DFT results

trigonal Ir<sub>3</sub>Pd<sub>2</sub>Cu in P-3m1, at a pressure of 3 GPa by r²SCAN => cell volume per atom 13.9 Å³ per atom
orthorhombic Cu<sub>2</sub>HgGeS<sub>4</sub> in Ama2 by GGA-PBEsol => cell volume per atom 19.8 Å³ per atom [measured: Cu2HgGeS4 (I-42m): volume 19.84 Å³/atom (diffraction)]
orthorhombic HfTa<sub>3</sub>SiC<sub>2</sub> in Cmcm by r²SCAN => crystallographic density D<sub>x</sub> 13.24 g/cc, nearest-neighbor distance averaged over all atoms 2.244 Å, lattice parameter a 3.314 Å, cell length b 10.41 Å, lattice parameter c 11.25 Å, average first-shell bond length around the Ta site 2.225 Å
orthorhombic CaV<sub>2</sub>O<sub>4</sub> in Cmcm by GGA-PBEsol (remark: not the ground state; doubtful) => cell volume per atom 9.9 Å³ per atom [measured: CaV2O4 (Pnma): volume 10.54 Å³/atom (diffraction)]
monoclinic CsTaI<sub>6</sub> in C2/m by mBEEF (remark: doubtful) => hole conductivity effective mass (directional harmonic mean) 1.229 mₑ
monoclinic Ga<sub>4</sub>AlBP<sub>4</sub>Sb<sub>2</sub> in Cm by r²SCAN+SOC (remark: doubtful: it includes the strain energy of another functional's geometry) => heat of formation -0.31 eV atom⁻¹
tetragonal MgZnSiAl<sub>2</sub> in I4mm, under uniaxial strain of +3% in the [110] direction by LDA => cell volume per atom 17.3 Å³ per atom
monoclinic Hf<sub>3</sub>Ta<sub>2</sub>Co<sub>2</sub> in C2/m by r²SCAN => D(E) averaged from about 0.2 eV below to about 0.2 eV above E<sub>F</sub> 0.751 states/eV per atom
Cu2CrGeSe4 in I-42m by PET-OMat-S (machine-learned potential) => Voigt–Reuss–Hill shear modulus 16.08 GPa, VRH-averaged elastic modulus E 44.15 GPa, second-order elastic constant C<sub>11</sub> 72.45 GPa, second-order elastic constant C<sub>12</sub> 58.43 GPa, second-order elastic constant C<sub>13</sub> 48.94 GPa, second-order elastic constant C<sub>33</sub> 67.76 GPa
trigonal Mn<sub>9</sub>Cd<sub>3</sub>CN<sub>2</sub> in P-3m1 by SevenNet-0 (machine-learned potential) => cell volume per atom 13.0 Å³ per atom
LiLa2NbO6 in P21/c by GGA-PBEsol (remark: doubtful) => hole conductivity effective mass (directional harmonic mean) 2.325 mₑ
rhombohedral NaIn<sub>2</sub>TiCl<sub>6</sub> in R-3 by GGA-PBEsol => calculated E<sub>gap</sub> 0.00 eV
Co3Ga2In2 in R-3m, -0.75% biaxial strain in the (10-10) plane by PET-OMat-S (machine-learned potential) => cell volume per atom 15.2 Å³ per atom
monoclinic CaOF in C2/m, biaxial ε<sub>∥</sub> = +3.6%, (001) plane by PBEsol+D3(BJ)-ATM => CBM effective mass 1.29 mₑ
BiInSb2Te6 in C2, Imm2 order with 42% unlike pairs by LDA (remark: doubtful: it includes the strain energy of another functional's geometry) => E − E(Imm2 order, 67% unlike pairs) -2.736 meV per atom
orthorhombic Sc<sub>3</sub>HfCo<sub>4</sub> in Pmmm, biaxial ε<sub>∥</sub> = -0.75%, (001) plane by BEEF-vdW => net spin moment 0.18 μB/atom
monoclinic SnGe<sub>3</sub>O<sub>8</sub> in C2/m, under uniaxial strain of -2% in the [100] direction by GGA-PBEsol => hole conductivity effective mass (directional harmonic mean) 1.540 mₑ, energy relative to the unstrained structure 2.221 meV per atom, uniaxial stress σ (positive in tension) -3.275 GPa
monoclinic FeNi<sub>2</sub>Te<sub>4</sub> in C2/m by PBEsol+DMFT => largest screened d-shell local moment in the paramagnetic phase 0.563 μ_B, max. instantaneous d moment 1.752 μ_B, effective mass enhancement 1.429
tetragonal MgCdCo<sub>2</sub>Ni<sub>2</sub>In<sub>2</sub> in P-4m2, at a pressure of 2 GPa by GGA-PBEsol => volume change -1.460 %
rhombohedral Cd<sub>5</sub>S<sub>3</sub>SeTe in R3m, at a pressure of 8 GPa by HSE => calculated E<sub>gap</sub> 0.00 eV
orthorhombic MnSO<sub>4</sub> (manganese sulfate) in Cmcm, sheared by +1.5% between the [010] and [100] axes by mBJ => net spin moment 0.83 μB/atom
rhombohedral NaHoO<sub>2</sub> in R-3m by BEEF-vdW => largest on-site spin moment 3.817 μ_B
monoclinic Ta<sub>3</sub>Nb<sub>2</sub>VAs<sub>3</sub>P<sub>3</sub> in C2, under uniaxial strain of +1.5% in the [001] direction by r²SCAN => cell volume per atom 16.4 Å³ per atom
Mg2GaN in R-3m by GGA-PBEsol => lowest q = 0 optical phonon frequency ν<sub>opt</sub> (minus sign if imaginary) 53.20 1/cm
La9Ni2Sn3 in P-3m1 by PET-OMat-S (machine-learned potential) (remark: without LO-TO splitting) => maximum zone-center phonon frequency (no LO-TO splitting) 177 1/cm
Ge4SeTe3 in Pm by PET-MAD-S 1.6 (machine-learned potential) => cell volume per atom 27.0 Å³ per atom
MgHg4Se2Te3 in R3m by r²SCAN+D4 (remark: doubtful: it includes the strain energy of another functional's geometry) => heat of formation -0.36 eV atom⁻¹
tetragonal Os<sub>8</sub>Al in I4/mmm by GGA-PBEsol => cell volume per atom 14.1 Å³ per atom
VPd3 in P63/mmc, +0.75% biaxial strain in the (0001) plane by rVV10 => cell volume per atom 15.2 Å³ per atom [measured: unstrained VPd3 (I4/mmm): volume 14.34 Å³/atom (diffraction)]
trigonal AlGaN<sub>2</sub> in P3m1 by HSE => calculated minimum direct band gap 3.804 eV, hole conductivity effective mass (directional harmonic mean) 0.647 mₑ
Sn4S2Se5Te in P3m1 by HSE06+D3(BJ) => D(E) averaged from about 0.4 eV below to about 0.4 eV above E<sub>F</sub> 0.102 states/eV per atom
monoclinic Ba<sub>6</sub>Se<sub>4</sub>S in C2/m, biaxial ε<sub>∥</sub> = -1%, (100) plane by PET-OMat-S (machine-learned potential) => energy relative to the unstrained structure 1.255 meV per atom, mean in-plane stress σ<sub>∥</sub> (positive = tensile) -0.515 GPa